1. Po3AsP in P2/c, +1.5% (100) biaxial strain: rev-vdW-DF2 E_strained − E_unstrained 2.789 meV/atom, mean in-plane normal stress in the tension-positive convention 0.936 GPa
2. CdSnO3 in R-3c, -1% (0001) biaxial strain: DD-r2SCANH calculated energy band gap 3.24 eV; vs experiment: unstrained CdSnO3 (Pnma): optical gap 3.0 eV (at an unstated temperature)
3. CaLaIrPt in Amm2: r2SCAN formation energy from the elements -0.85 eV atom⁻¹
4. Sr2Ge3Se8 in C2/m, under 2 GPa: PBEsol calculated energy band gap 0.00 eV